Computed values

| formula | space group | measured | functional | volume [Å³/atom] |
|---|---|---|---|---|
| Na2Mo3Se4 | P-1 | - | r2SCAN | 21.1 |
| Ti5S6 | P-3m1 | - | r2SCAN+rVV10 | 16.1 |
| AgOsO3 | R-3c | - | r2SCAN | 11.3 |
| Pt2GaGe3 | Pn-3m | - | r2SCAN | 17.9 |
| Bi6CdO4(PO4)4 | P-1 | - | r2SCAN | 13.5 |
| La15Pt44B16 | P4/mmm | - | r2SCAN | 16.8 |
| VZn2Al | P4/mmm | - | revTPSS | 13.6 |
| Hf13Ta2WC9N7 | P4/mmm | - | r2SCAN | 11.8 |
| MgPd | Pnma | MgPd (Pm-3m): volume = 15.78 Å³/atom (diffraction) | LDA | 15.3 |
| Th6PtCd2 | P-62m | - | r2SCAN | 28.8 |
| TlLa4AlTiTa4O20 | P-1 | - | r2SCAN | 15.0 |
| Co2Te3O12 | Cmm2 | - | r2SCAN | 11.3 |